First-principles data

PET-OMAD-S (machine-learned potential) run on Si7C4Ge3 in No. 44 finished: bulk elastic modulus = 133 GPa
r²SCAN run on CaRuO3 in Pnma finished: magnetization M = 0.40 μ_B/atom
r²SCAN+D3(BJ) run on MoW3S8 in No. 160, freestanding sheet, 1 layer finished: average nearest-neighbor distance = 2.404 Å, thickness between the outermost atoms = 3.121 Å, lattice constant a = 6.345 Å
HSE run on rhombohedral germanium(II) selenide, freestanding sheet, 2 layers finished: theoretical min. direct gap = 2.017 eV [experiment: GeSe (Pnma): smallest direct gap = 1.52 eV (nanostructure, 4 layers, diffuse reflectance)]
GGA-PBEsol run on ZrSb, slab model of the (001) surface, about 8 Å thick, with Pb for the outermost Sb finished: theoretical energy gap = 0.00 eV
r²SCAN run on C54 titanium disilicide, (001) facet, 8.5 Å film finished: mean density of states in a window of roughly ±0.2 eV centred on E_F = 0.697 states/eV per atom
PET-OMat-S+D3(BJ) (machine-learned potential) run on Bi2Sb4Se6Te3 in No. 12 finished: enthalpy of formation = -0.24 eV per atom
GGA-PBEsol run on Co2PAs in No. 31, (010) facet, 5.2 Å film finished: mean density of states in a window of roughly ±0.2 eV centred on E_F = 1.001 states/eV per atom
GGA-PBE run on KLuF4 in R-3m (remark: doubtful; without LO-TO splitting) finished: maximum zone-center phonon frequency (no LO-TO splitting) = 451 cm-1
GGA-PBEsol run on Fe4Ni in I4/m, (110) surface, 13.3 Å film finished: average nearest-neighbor distance = 2.410 Å, film thickness measured between the outermost atomic centers = 12.25 Å, shortest interatomic distance d_min = 2.386 Å
MS2 run on Sc2InGaO6 in No. 146 (remark: doubtful: it includes the strain energy of another functional's geometry) finished: enthalpy of formation = -2.77 eV per atom
GGA-PBE run on PdAu in No. 166, (10-10) facet, 4.9 Å film (remark: doubtful) finished: mean density of states in a window of roughly ±0.2 eV centred on E_F = 1.007 states/eV per atom
PBE+D4 run on Mg2AsH in No. 123 finished: mean density of states in a window of roughly ±0.4 eV centred on E_F = 0.070 states/eV per atom
SCAN run on HfMoN2 in No. 187, neutral interstitial oxygen (O(i)), 36-atom cell finished: mean density of states in a window of roughly ±0.4 eV centred on E_F = 0.410 states/eV per atom
r²SCAN run on Si3Ge in Imm2, C substituting for Ge, 1 in 8 finished: lattice constant a = 3.817 Å, lattice constant b = 12.60 Å, lattice parameter c = 6.609 Å, average distance from the dopant site to its 4 nearest neighbors = 2.047 Å, relative variation of the volume per atom = -4.039 %
GGA-PBEsol run on Al6PSb2As3 in No. 6 finished: orientationally averaged effective hole mass (harmonic average) = 0.226 m_0, E_mix (ref. Al6PAs5 and Al6PSb5, both Pm) = 27.44 meV per atom
HSE run on beta-carborundum, carbon-site boron (BC), 1 in 27 (remark: doubtful) finished: total magnetic moment per cell = 0.250 μ_B, maximum local spin moment = 0.053 μ_B
r²SCAN run on SnGeSi2O8 in No. 5 finished: orientationally averaged effective hole mass (harmonic average) = 3.401 m_0, E_mix (ref. GeSiO4 and SnSiO4, both C2221) = 0.841 meV per atom
GGA-PBE run on Ir2B3 in No. 12 finished: shortest interatomic distance d_min = 1.823 Å
r²SCAN run on TiMoN2 in No. 156 (remark: doubtful: the average over energy may be far from the value at the Fermi level itself, and can even change the other way) finished: mean density of states in a window of roughly ±0.4 eV centred on E_F = 0.413 states/eV per atom
GGA-PBEsol run on MgZnO2 in No. 12, (010) facet, 6.0 Å film finished: theoretical energy gap = 1.00 eV [experiment: MgZnO2 (alloy, P63mc): band gap = 4.5 eV (film)]
GGA-PBEsol run on NaSbTeSe in No. 10 finished: density = 5.152 g cm⁻³, average nearest-neighbor distance = 2.975 Å, lattice constant a = 7.304 Å, lattice constant b = 4.231 Å, lattice parameter c = 7.723 Å, ∠(a, c) of the conventional cell = 108.4 °
r²SCAN+rVV10 run on Ba-122 (barium iron arsenide), (100) facet, 5.9 Å film (remark: doubtful) finished: surface formation energy = 1.62 J/m²
GGA-PBE run on W3Ge2Si4 in No. 12, (010) facet, 4.6 Å film (remark: doubtful: it includes the strain energy of another functional's geometry) finished: surface formation energy = 1.94 J/m²